We ran r²SCAN+rVV10 with HSE06 band edges on interstitial Rb ($\mathrm{Rb_{i}}$) in I5 Rb3 Tl2 (C2/m, monoclinic) (in the growth that favours it most) (remark: further charges may be stable) and found that its formation energy with Fermi level at valence band top (charge +1) is -0.73 eV. We ran r²SCAN with HSE06 band edges on Ge-site Cr ($\mathrm{Cr_{Ge}}$) in Ge1 N6 Sr7 (Pbcn, orthorhombic) (in equilibrium with the phases into which the crystal would decompose) (remark: further charges may be stable) and found that its formation energy with Fermi level in mid gap is -0.20 eV. We ran G0W0 from PBE on DyNiSb (F-43m) (on the r2SCAN structure) (remark: 4f levels left out) and found that its computed band gap is 0.42 eV. Experimentally, it has a band gap of 0.13 eV (quoted experiment). We ran r²SCAN+rVV10 with HSE06 band edges on Fm-3m PbS(111) contacted by R-3m Sb(0001) (remark: this method failed a lab check: a barrier's change between two metals on one substrate) and found that its electron barrier is -0.01 eV. We ran r²SCAN+rVV10 on the 197Au Mössbauer spectrum of Al2 Au1 Cu1 Te4 (I-4, tetragonal) and found that its quadrupole splitting (Au) is 0.11 mm/s, its field gradient Vzz (Au) is 1.02 ×10²¹ V/m² and its field gradient's asymmetry (Au) is 0.00. When PbI$_2$ monolayer in contact with Ca$_2$N is calculated with r²SCAN+rVV10 with HSE06 band edges (remark: the sheet didn't stay whole; this method failed a lab check: a barrier's change between two contacts, against spectra), the electron barrier is 1.183 eV. We ran r²SCAN with HSE06 band edges on O on F's site in Al2Sn(BO3)2F2 (I41/amd) and found that its unpaired electrons (charge +1) is 0.00, its unpaired electrons (charge 0) is 1 and its unpaired electrons (charge -1) is 0.00. When Zr3TaFe8 (R3m) is calculated with r²SCAN + spin-orbit coupling, the orbital moments (spins along c, Ta) is 0.007 μB and the orbital moments (spins along a, Ta) is -0.004 μB.